Simulation summary

Q: What does r²SCAN give for La8 Mg2 N9 (space group R-3m)?
A: The volume is 17.6 Å³ per atom.

Task: estimate the r²SCAN result for Ca4MgAl10C10 (space group P-3m1).
Answer: volume 12.6 Å³ per atom

Q: What does r²SCAN give for Hg3 O12 Pb1 Ti4 (space group Im-3)?
A: The volume is 11.6 Å³ per atom.

Task: estimate the r2SCAN+rVV10 result for MoB2S4 (space group P3).
Answer: volume 16.1 Å³ per atom

Q: What does r²SCAN give for Li1 N6 Ta1 Zr3 (space group C2)?
A: The volume is 12.4 Å³ per atom.

Task: estimate the r2SCAN+rVV10 result for BeGa2GeP4 (space group I-42m).
Answer: volume 18.7 Å³ per atom

Q: What does r²SCAN give for In2 Ni3 Sn1 (space group P6/mmm)?
A: The volume is 17.0 Å³ per atom.

Q: What does r²SCAN give for RbBa2SiO4F (space group I4/mcm)?
A: The volume is 17.0 Å³ per atom.

Q: What does r²SCAN give for Be1 Co2 N2 (space group Pm)?
A: The volume is 8.9 Å³ per atom.

Q: What does r²SCAN give for Ba1 In1 O1 (space group Pbcm)?
A: The volume is 23.1 Å³ per atom.

Q: What does r²SCAN give for O6 Pb1 Sr2 Ti1 (space group P2_1/c)?
A: The volume is 13.2 Å³ per atom.

Q: What does HSE give for In2 O12 Si3 Te1 (space group P2)?
A: The volume is 10.1 Å³ per atom.

Q: What does r2SCAN+rVV10 give for BaAl2Sb4 (space group C2/m)?
A: The volume is 33.7 Å³ per atom.

Q: What does optB86b-vdW give for 1T-ZrSe2 (space group P-3m1)?
A: The volume is 25.1 Å³ per atom.

Task: estimate the r²SCAN result for Cu2 Li3 Na1 Sn2 (space group R3m).
Answer: volume 16.5 Å³ per atom

Q: What does r²SCAN give for Pt3 S2 Se1 (space group P4_2/mmc)?
A: The volume is 19.6 Å³ per atom.

Task: estimate the r²SCAN result for Bi5 La3 Mg1 (space group P6_3/mcm).
Answer: volume 30.8 Å³ per atom

Task: estimate the r2SCAN+rVV10 result for CsLiBe2I4Br2 (space group P1).
Answer: volume 33.1 Å³ per atom

Task: estimate the r2SCANh result for Cd1 Si1 Te4 Zn1 (space group I-4).
Answer: volume 31.5 Å³ per atom

Task: estimate the r²SCAN result for B5 Th1 Y1 (space group P2_1/c).
Answer: volume 13.3 Å³ per atom

Task: estimate the r2SCANh result for Bi4W2O11Te (space group P2/c).
Answer: volume 15.4 Å³ per atom

Task: estimate the r²SCAN result for Au5 Pd4 Sm1 (space group P4/m).
Answer: volume 17.4 Å³ per atom

When K1 Pt2 S3 (R-3m) is measured, the volume is 22.63 Å³/atom (diffraction).
Q: What does r2SCAN+rVV10 give for K1 Pt2 S3 (space group R-3m)?
A: The volume is 22.5 Å³ per atom.

Q: What does r²SCAN give for Mg2 Mo3 O12 Sr1 (space group R-3c)?
A: The volume is 16.8 Å³ per atom.